| compound | symmetry | system | experimental value | method | work function [eV] |
|---|---|---|---|---|---|
| AuCu3-type ScIn3 | Pm-3m | (111) surface, 5.1 Å film | - | DFT-PBEsol | 3.84 |
| tetragonal Ti2Ag | I4/mmm | (110) facet, 10.4 Å film | - | DFT-PBE | 3.84 |
| monoclinic CoCu5 | P2/m | (001) facet, 6.2 Å film | - | RPBE | 4.67 |
| silver | - | (111) thin film, about 12 Å thick, with Al for the outermost Ag | - | revPBE | 4.19 |
| PdTeSe | P3m1 | (11-20) surface, 9.8 Å film | - | DFT (LDA) | 4.92 |
| orthorhombic W2MoSi6 | C222 | (001) facet, 6.6 Å film | - | r2SCAN+rVV10 | 4.23 |
| 2H-tantalum disulfide | - | 2D form, 3 layers | TaS2 (P63/mmc): work function = 5.6 eV | PBE+D3(BJ) | 5.93 |
| orthorhombic ordered PtGe0.5Si0.5 | Pmn2_1 | (100) facet, 3.7 Å film | - | DFT-PBE | 4.83 |